Computed values

Calculations on Hf2PdCoSi4 (Pm) (at 3 GPa) with DFT-PBEsol yield a mean atomic volume of 14.8 Å^3/atom.
Measurements on unstrained Te (P3221) find a volume of 33.77 Å³/atom (diffraction). Calculations on trigonal Te (P3121) (+2% biaxial strain in the (0001) plane) with DFT (LDA) yield a mean atomic volume of 31.8 Å^3/atom.
With DFT-PBEsol, we obtain for cubic RuWSi (F-43m) a Hill shear modulus of 85.65 GPa, a polycrystalline Young's modulus (Hill) of 230.0 GPa, an elastic constant C11 of 324.5 GPa, an elastic constant C12 of 203.0 GPa, an elastic constant C44 of 107.8 GPa and a Poisson's ratio (Voigt–Reuss–Hill average) of 0.343.
With PET-MAD-S 1.6 (machine-learned potential), we obtain for monoclinic Pd4SiGe3 (Pm) (under 5 GPa) a mean atomic volume of 15.3 Å^3/atom.
Calculations on hexagonal AlBN2 (P-6m2) (under 2 GPa) with PBE+D3(BJ) yield a calculated band gap of 2.12 eV.
Calculations on hexagonal ZnMg2O3 (P63mc) with rigid-ion Morse (force field) yield a total energy minus that of the P3m1 configuration in which 33% of pairs are unlike of -0.007 meV/atom.
With DFT-PBE, we obtain for a free-standing 2D crystal of InBiSb2Te6 (remark: doubtful) a conduction band minimum below the vacuum level of 4.56 eV.
Calculations on monoclinic InB2N2Sb (Cm) with DFT-PBEsol yield a mean atomic volume of 15.9 Å^3/atom.
With PET-OMat-S (machine-learned potential), we obtain for orthorhombic TiW2HfO8 (Pmmm) (remark: doubtful: it relaxed to a cell whose proportions differ from the given one's by over 8%) a mean atomic volume of 12.1 Å^3/atom.
In experiments on Cu (Fm-3m), the C44 is 75.39 GPa (single crystal, 300 K), the Poisson's ratio is 0.35 (fcc, 293 K), the longitudinal speed of sound is 4.6 km/s (plate (bulk) velocity), the transverse speed of sound is 2270 m/s (298 K, rolled) and the Debye temperature is 315 K (fcc, mean value). With DFT-PBE, we obtain for cubic Cu (copper) (Fm-3m) an elastic constant C44 of 78.05 GPa, a Poisson's ratio (Voigt–Reuss–Hill average) of 0.338, an aggregate compressional wave velocity VP of 4.840 km s⁻¹, a polycrystalline transverse sound velocity of 2.393 km s⁻¹ and a Debye temperature from elastic wave velocities of 349.4 K.
As measured, unstrained CuGaO2 (R-3m) has a volume of 11.32 Å³/atom (diffraction). With PET-OMAD-S+D3(BJ) (machine-learned potential), we obtain for 2H-CuGaO2 (P63/mmc) (+3% biaxial strain in the (0001) plane) a mean atomic volume of 11.2 Å^3/atom.
Calculations on hexagonal Laves phase Os2Zr ((0001) in-plane biaxial strain of +2.4%, no out-of-plane cell relaxation) with LAK yield a density of electronic states g(E) within roughly 0.4 eV on either side of the Fermi level of 0.896 states/eV per atom.
With MACE-MPA-0 (machine-learned potential), we obtain for LiNbO3-type zinc metastannate a relative energy vs. the Cm polymorph of -141.8 meV/atom.
Calculations on monoclinic Al2InYN4 (P2/m) with SevenNet-l3i5 (machine-learned potential) yield a mean atomic volume of 11.1 Å^3/atom.
With PBE+D3(BJ), we obtain for TiPt3SSe7 (P3m1) (+2.4% biaxial strain in the (11-20) plane) a mean atomic volume of 20.9 Å^3/atom.
With DFT-PBEsol, we obtain for hexagonal V3Mn3YGe6 (P6mm) a mean atomic volume of 14.5 Å^3/atom.
With PBE+D3(BJ), we obtain for rhombohedral ReNbS2Se2 (R3m) ((0001) in-plane biaxial strain of +3%, no out-of-plane cell relaxation) (remark: doubtful: the average over energy may be far from the value at the Fermi level itself, and can even change the other way) a density of electronic states g(E) within roughly 0.2 eV on either side of the Fermi level of 0.661 states/eV per atom.
Calculations on a free-standing 2D crystal of ReNbS4 (biaxial in-plane strain ε = +1.2%) with DFT-PBEsol (remark: without LO-TO splitting) yield a maximum zone-center phonon frequency (no LO-TO splitting) of 446 cm⁻¹.
With DFT-PBEsol, we obtain for hexagonal Ge3Si (P63mc) (remark: doubtful: the gap is so narrow that the bands may be crossed or inverted) a calculated minimum vertical band gap of 0.143 eV.
With PBE+D3, we obtain for cubic Al4Sb3P (P-43m) (under uniaxial strain of +3% in the [111] direction) a hole effective mass (harmonic mean over directions) of 0.189 mₑ, a strain energy of 7.254 meV/atom and an applied uniaxial stress (σ > 0 for tension) of 3.030 GPa.
Calculations on tetragonal Nb2ZnSe6 (P42/mnm) (under 6 GPa) with DFT-PBE yield a volume change of -7.078 %.
Experimentally, NiP2 (C2/c) has a formation enthalpy of -40 kcal/mol (298 K). Calculations on monoclinic nickel diphosphide with DFT-PBEsol yield a formation enthalpy of -0.43 eV/atom.
Calculations on hexagonal VMo2N3 (P-6) with PET-OMat-S (machine-learned potential) yield a Hill shear modulus of 90.74 GPa, a polycrystalline Young's modulus (Hill) of 246.6 GPa, an elastic constant C11 of 397.5 GPa, an elastic constant C12 of 272.2 GPa, an elastic constant C13 of 176.9 GPa and an elastic constant C33 of 583.2 GPa.
With PBE0, we obtain for orthorhombic WMo3Te8 (Imm2) a calculated minimum vertical band gap of 2.037 eV.